Calculated properties

1. CdScTlF₆ (#149): HSE06 (remark: doubtful: two programs disagree under PBEsol) lattice constant c 5.879 Å
2. BaNiO₃ (barium nickelate) (#186), +1.6% uniaxial strain along [1-100]: PBEsol lattice constant c 4.786 Å, density 6.199 g/cm³, mean distance to the nearest neighbour 2.052 Å, shortest distance from O to its first shell of neighbours 1.866 Å, longest distance from O to its first shell of neighbours 1.871 Å, mean transverse strain -0.334 % [measured: unstrained BaNiO3 (P63mc): a = 5.631, c = 4.808 Å (diffraction)]
3. Bi₄Se₃ (#166): r²SCAN+D3(BJ) (remark: doubtful: two programs disagree under rVV10) lattice constant c 82.36 Å
4. CaAgCuSi2 (F222): r2SCAN lattice constant c 10.24 Å, density 5.056 g/cm³, mean distance to the nearest neighbour 2.556 Å, mean distance from Ca to its 16 nearest neighbours 3.222 Å
5. Nb₂O₅ (niobium(V) oxide) (#12): r2SCAN (remark: doubtful) lattice constant c 5.486 Å
6. Cu₂Ni₃W (#123): r2SCAN (remark: doubtful: two programs disagree under PBEsol) lattice constant c 10.01 Å
7. NaBi2TaO6 (R3), +3% biaxial strain in the (10-10) plane: r2SCAN lattice constant c 15.09 Å, density 8.046 g/cm³, mean distance to the nearest neighbour 2.073 Å, shortest distance from O to its first shell of neighbours 1.904 Å, longest distance from O to its first shell of neighbours 2.529 Å, strain normal to the (10-10) plane -2.479 %
8. HgRb₂GeSe₄ (#121), -0.5% biaxial strain in the (100) plane: r2SCAN lattice constant c 6.958 Å, density 5.267 g/cm³, mean distance to the nearest neighbour 2.697 Å, shortest distance from Hg to its first shell of neighbours 2.720 Å, longest distance from Hg to its first shell of neighbours 2.720 Å, strain normal to the (100) plane 0.300 %
9. AlP (aluminium phosphide) (#136), -3% biaxial strain in the (100) plane: r2SCAN lattice constant c 3.782 Å, density 2.313 g/cm³, mean distance to the nearest neighbour 2.328 Å, shortest distance from Al to its first shell of neighbours 2.328 Å, longest distance from Al to its first shell of neighbours 2.386 Å, strain normal to the (100) plane 2.823 % [measured: unstrained AlP (cubic, F-43m): density = 2.4 g/cm³ (300 K)]
10. famatinite Cu3SbS4 (I-42m), +0.8% biaxial strain in the (100) plane: r2SCAN lattice constant c 10.82 Å, density 4.697 g/cm³, mean distance to the nearest neighbour 2.311 Å, shortest distance from Sb to its first shell of neighbours 2.443 Å, longest distance from Sb to its first shell of neighbours 2.443 Å, strain normal to the (100) plane -1.003 % [measured: unstrained Cu3SbS4 (famatinite, I-42m): a = 5.384, c = 10.77 Å (299 K, X-ray diffraction), density = 4.635 g/cm³ (300 K)]
11. YRbS₂ (#194), +2.25% biaxial strain in the (10-10) plane: HSE06 lattice constant c 15.66 Å, density 3.509 g/cm³, mean distance to the nearest neighbour 2.914 Å, shortest distance from S to its first shell of neighbours 2.760 Å, longest distance from S to its first shell of neighbours 2.794 Å, strain normal to the (10-10) plane -1.234 %
12. CuAg₂SbTe₄ (#121), +2% uniaxial strain along [100]: r2SCAN lattice constant c 12.80 Å, density 6.020 g/cm³, mean distance to the nearest neighbour 2.659 Å, shortest distance from Cu to its first shell of neighbours 2.582 Å, longest distance from Cu to its first shell of neighbours 2.582 Å, mean transverse strain -0.810 %
13. NiLaO₂ (#123), -2% biaxial strain in the (100) plane: PBEsol lattice constant c 3.288 Å, density 7.738 g/cm³, mean distance to the nearest neighbour 2.072 Å, shortest distance from O to its first shell of neighbours 1.902 Å, longest distance from O to its first shell of neighbours 1.969 Å, strain normal to the (100) plane 1.445 % [measured: unstrained NiLaO2 (infinite-layer tetragonal, P4/mmm): a = 3.958, c = 3.363 Å (300 K, powder XRD)]
14. Sn₂SSeTe₂ (#5): PBEsol (remark: doubtful) lattice constant c 4.942 Å
15. RbFr₂H₃ (#139), -2% biaxial strain in the (100) plane: r2SCAN lattice constant c 18.62 Å, density 4.742 g/cm³, mean distance to the nearest neighbour 3.024 Å, shortest distance from Rb to its first shell of neighbours 2.931 Å, longest distance from Rb to its first shell of neighbours 3.171 Å, strain normal to the (100) plane 1.189 %
16. BTeF (#160): r²SCAN+D3(BJ) (remark: doubtful: two programs disagree under rev-vdW-DF2) lattice constant c 15.76 Å
17. Ge3Se2Te (P21/m): r2SCAN (remark: doubtful) lattice constant c 10.50 Å
18. AlInO₃ (#160), +1% uniaxial strain along [11-20]: r2SCAN lattice constant c 17.90 Å, density 5.767 g/cm³, mean distance to the nearest neighbour 1.934 Å, shortest distance from In to its first shell of neighbours 2.160 Å, longest distance from In to its first shell of neighbours 2.190 Å, mean transverse strain -0.326 %
19. K2RbBiF6 (R3), +1% biaxial strain in the (11-20) plane: r2SCAN lattice constant c 16.36 Å, density 3.875 g/cm³, mean distance to the nearest neighbour 2.385 Å, shortest distance from K to its first shell of neighbours 2.606 Å, longest distance from K to its first shell of neighbours 2.735 Å, strain normal to the (11-20) plane -0.985 %
20. GeSi₂ (#141), +1% uniaxial strain along [100]: r2SCAN lattice constant c 16.43 Å, density 3.393 g/cm³, mean distance to the nearest neighbour 2.376 Å, shortest distance from Si to its first shell of neighbours 2.361 Å, longest distance from Si to its first shell of neighbours 2.407 Å, mean transverse strain -0.176 %
21. GaNiTi (#189), +1% biaxial strain in the (10-10) plane: r2SCAN lattice constant c 3.149 Å, density 7.082 g/cm³, mean distance to the nearest neighbour 2.486 Å, shortest distance from Ga to its first shell of neighbours 2.411 Å, longest distance from Ga to its first shell of neighbours 2.496 Å, strain normal to the (10-10) plane -0.838 % [measured: unstrained GaNiTi (P-62m): a = 6.798, c = 3.167 Å (diffraction)]
22. Pd₇Ti (#139), -1.2% biaxial strain in the (100) plane: r2SCAN lattice constant c 15.42 Å, density 11.15 g/cm³, mean distance to the nearest neighbour 2.700 Å, shortest distance from Ti to its first shell of neighbours 2.675 Å, longest distance from Ti to its first shell of neighbours 2.767 Å, strain normal to the (100) plane 1.733 %
23. GaBP2 (P-4m2), +0.8% uniaxial strain along [100]: r2SCAN lattice constant c 5.132 Å, density 3.761 g/cm³, mean distance to the nearest neighbour 2.116 Å, shortest distance from P to its first shell of neighbours 2.053 Å, longest distance from P to its first shell of neighbours 2.297 Å, mean transverse strain -0.134 %
24. BiHgRbBr₃Cl₃ (#1): r2SCAN (remark: doubtful: two programs disagree under PBEsol) lattice constant c 7.329 Å, mean distance to the nearest neighbour 2.726 Å